B1 VC | GFN1-xTB (tight binding) (remark: without LO-TO splitting) | highest optical phonon frequency at Γ 432 cm-1
wurtzite AlN | PBE+D3(BJ)-ATM (remark: without LO-TO splitting) | highest optical phonon frequency at Γ 720 cm-1; vs experimental value: AlN (F-43m): highest zone-centre phonon = 646 cm⁻¹ (film, infrared spectroscopic ellipsometry)
ordered Ta0.5Nb0.5C (Pmmn, no. 59) | SevenNet-l3i5 (machine-learned potential) (remark: without LO-TO splitting) | highest optical phonon frequency at Γ 625 cm-1
SnWO5 (I4mm) | PET-OMat-S (machine-learned potential) (remark: without LO-TO splitting) | highest optical phonon frequency at Γ 983 cm-1
YPtBi (F-43m), -4.5% biaxial strain in the (111) plane | r²SCAN (remark: without LO-TO splitting) | highest optical phonon frequency at Γ 181 cm-1
GaBP2 (R3m, no. 160), [0001] axis strained uniaxially by +1% | LDA (remark: without LO-TO splitting) | highest optical phonon frequency at Γ 719 cm-1
AlB2-type YB2 (P6/mmm), +2% biaxial strain in the (0001) plane | GGA-PBE (remark: without LO-TO splitting) | highest optical phonon frequency at Γ 571 cm-1
Y2In3BAs6 (Cm, no. 8) | PET-OMat-S (machine-learned potential) (remark: without LO-TO splitting) | highest optical phonon frequency at Γ 567 cm-1